Computed values

## Ta5VN3 (Cm)
PBE results
N(E) within ~0.2 eV of EF: 0.419 states/eV per atom

## BN (P-6m2), uniaxial strain ε = -0.5% along [11-20]
LDA results
calculated smallest direct gap: 4.312 eV
observed: BN (hexagonal (layered), P63/mmc): smallest direct gap 6.42 eV (film, 300 K, photocurrent excitation spectroscopy)